Computed values

We ran Stillinger-Weber (force field) on Hg8S7Se in P3m1 and found that its atomic volume is 25 Å³/atom.
When PdNi3Al4 in P4/mmm is calculated with DFT (PBEsol), the atomic volume is 12 Å³/atom.
When W3Ta in P2/m is calculated with DFT (PBEsol), the atomic volume is 16 Å³/atom.
When Sr2ZnMoO6 in Fm-3m (at 7.5 GPa) is calculated with AM05, the atomic volume is 12 Å³/atom. Measurements on Sr2ZnMoO6 (I4/m) at ambient pressure find a volume of 12.46 Å³/atom (diffraction).
We ran BLYP on Ba2NbSnO6 in P4/mmm and found that its atomic volume is 16 Å³/atom.
When BiSb5Te6 in P3m1 is calculated with MACE-MPA-0+D3(BJ) (machine-learned potential), the atomic volume is 32 Å³/atom.
We ran PET-OMat-S (machine-learned potential) on ZrWSiN in R3m and found that its atomic volume is 14 Å³/atom.
When Ga3Al4PAs6 in Cm (under biaxial strain of -2% in the (100) plane) is calculated with GFN1-xTB (tight binding), the atomic volume is 22 Å³/atom.